Simulation summary

Crystal & Space group & Method & Volume [Å³/atom] & experiment \\
\hline
Ni$_2$Pd$_3$Co & C2/m & DFT-LDA & 12.4 & - \\
4H-ZnS & P63mc & PET-MAD-S 1.6+D3(BJ) (machine-learned potential) & 19.3 & volume 19.81 Å³/atom (4-layer polytype, diffraction) \\
Ru & - & GGA-PBE & 13.7 & volume 13.55 Å³/atom (diffraction) \\
NiCo$_4$Fe$_5$ & P4/mmm & EAM (force field) & 11.4 & - \\